Calculated properties

BAl2P2As (space group I-4m2)
functional: revPBE
CBM effective mass: 0.33 m_e

B3N2As (space group I-4m2)
functional: PBEsol
a: 2.833 angstrom
cell parameter along the c axis: 12.14 angstrom
theoretical density: 4.615 g cm⁻³
mean nearest-neighbour distance: 1.699 angstrom
distance from arsenic to the closest atom in its first coordination shell: 1.956 angstrom
d_max from As to its first coordination shell: 1.956 angstrom

Li4SeS (space group P4/mmm)
functional: r2SCAN+rVV10
remark: doubtful: it includes the strain energy of another functional's geometry
mixing energy relative to Li₂S and Li₂Se in the Fm-3m structure: 6.600 meV/atom

zinc-blende AlAs (space group F-43m), -3% uniaxial strain along [111], other dimensions held
functional: GFN1-xTB (tight binding)
strain-induced change in total energy: 7.543 meV/atom
axial stress under uniaxial loading (tensile positive): -3.751 GPa

In1 P1, (110) plane strained biaxially by -1%
functional: vdW-DF-cx
strain-induced change in total energy: 2.073 meV/atom
average of the two in-plane principal stresses (tension taken as positive): -1.258 GPa

rock-salt RbCl (space group Fm-3m)
functional: r²SCAN
cell volume per atom: 35.8 Å^3/atom
measured: volume 35.63 Å³/atom (diffraction)

Ca2 N2 Zn1 (space group I4/mmm), (001) plane strained biaxially by +0.8%
functional: GLLB-SC
remark: doubtful
CBM effective mass: 1.42 m_e

Ca1 Ni2 Si2 (space group I4/mmm)
functional: PET-OMAD-S (machine-learned potential)
cell volume per atom: 14.9 Å^3/atom

Co2 Rh1 Ta1 (space group P4/mmm)
functional: PBEsol
bulk modulus B0: 278 GPa

As2 Pd2 Sr1 (space group I4/mmm)
functional: PBEsol
mean density of states in a window of roughly ±0.2 eV centred on EF: 0.380 states/eV per atom
polycrystalline shear modulus in the Voigt-Reuss-Hill approximation: 37.53 GPa
Hill Young's modulus EH: 99.13 GPa
C11: 155.7 GPa
C12: 40.48 GPa
C13: 74.51 GPa

ZnAl₂O₄ spinel (space group Fd-3m), +2.4% uniaxial deformation along [001], cell otherwise fixed
functional: rigid-ion Morse (force field)
strain-induced change in total energy: 4.737 meV/atom
axial stress under uniaxial loading (tensile positive): 6.657 GPa

Au1 Cu2 In1 (space group P-3m1)
functional: PBEsol
formation enthalpy: 0.13 eV/atom

3C-SiC, -3% uniaxial deformation along [001], cell otherwise fixed
functional: HSE06
computed minimum direct band gap: 5.775 eV
measured: unstrained SiC (3C, F-43m): smallest direct gap 6.0 eV (298 K)

hcp Ag (space group P63/mmc), -0.5% biaxial strain in the (0001) plane
functional: GFN1-xTB (tight binding)
cell volume per atom: 18.8 Å^3/atom
measured: unstrained Ag (P63/mmc): volume 17.81 Å³/atom (diffraction)

rutile PbO₂
functional: PBEsol
lowest zone-center optical phonon frequency (negative if imaginary): 13.61 cm-1

Al2PAs (space group P-4m2), -1% biaxial strain in the (001) plane
functional: WC
CBM effective mass: 0.29 m_e

Ba2BeN2 (space group I4/mmm)
functional: TPSS
formation enthalpy: -0.74 eV/atom

Ca1 P2 Zn2 (space group P-3m1), under 5 GPa pressure
functional: HSE06@PBE
computed band-gap energy: 1.51 eV

C15 TaV2 (space group Fd-3m), +2% biaxial strain in the (001) plane
functional: PBEsol
ρλ along the c-axis: 8.282 10⁻¹⁶ Ω m²
strain-induced change in total energy: 7.386 meV/atom
average of the two in-plane principal stresses (tension taken as positive): 4.261 GPa

Zn2SSe (space group P3m1), +1.6% biaxial strain in the (0001) plane
functional: PBEsol
cell volume per atom: 21.2 Å^3/atom

Pt1 Ru3 (space group P-6m2)
functional: LDA
remark: without LO-TO splitting
highest Γ-point phonon frequency: 294 cm-1

zinc-blende AlP (space group F-43m), under biaxial strain of +2% in the (001) plane, other dimensions fixed
functional: GFN1-xTB (tight binding)
strain-induced change in total energy: 7.670 meV/atom
average of the two in-plane principal stresses (tension taken as positive): 2.762 GPa

AgRh (space group P4/mmm)
functional: PBEsol
mean density of states in a window of roughly ±0.4 eV centred on EF: 1.292 states/eV per atom
spin polarization around the Fermi energy: -22.26 %
maximum local spin moment: 0.566 Bohr magnetons

alpha-Sn, under 1.5 GPa pressure
functional: PBEsol
computed band-gap energy: 0.00 eV
measured: Sn (α, Fd-3m) at ambient pressure: band gap 0.0 eV (0 K)